DFT results

B2 YAg / PBEsol / bulk modulus 76 GPa; vs lab value: bulk modulus 70.1 GPa (single crystal, from measured single-crystal elastic constants)
cesium tin chloride [I4/mcm], in the unit cell of CsSnBr3 / HSE06 (remark: without LO-TO splitting) / highest zone-center phonon 201 cm⁻¹
CdAu2F8 [C2/m] / rVV10 / volume 15.4 Å³ per atom; vs lab value: CdAu2F8 (P4/mcc): volume 15.55 Å³/atom (diffraction)
SbSe2S3F [P1] / PET-MAD-S 1.6+D3(BJ) (machine-learned potential) / volume 24.9 Å³ per atom
RbClF [I4/mmm] / PET-MAD-S 1.6 (machine-learned potential) (remark: without LO-TO splitting) / highest zone-center phonon 439 cm⁻¹
Ni7Cu [Fm-3m] / OFR2 / computed band gap 0.00 eV
Al2C [P-3m1] / r2SCAN+D3(BJ) / volume 12.1 Å³ per atom
half-Heusler VCoSb, under 2.5 GPa / MACE-MPA-0 (machine-learned potential) / lowest optical phonon at the zone centre (negative if imaginary) 172.1 cm⁻¹
Cd4ZnS3Se2 [Imm2] / LDA / electron effective mass 0.09 electron masses
low cristobalite (silica), (001) biaxial strain, ε∥ = +1%, ε⊥ = 0 / DD-RSH-CAM / computed band gap 10.80 eV; vs lab value: unstrained SiO2 (quartz, P3121): band gap 9.0 eV (approximate)
Ba2SrAg [P4/mmm] / optB88-vdW / computed band gap 0.00 eV
VFe2Ni [R-3m], in the unit cell of MnFe2Ni / r²SCAN (remark: doubtful) / density of states within about 0.2 eV of the Fermi level 1.091 states/eV per atom / mean Fermi velocity 2.445 10⁵ m/s / spin polarisation near the Fermi level -46.93 % / largest spin moment on one atom 2.879 μB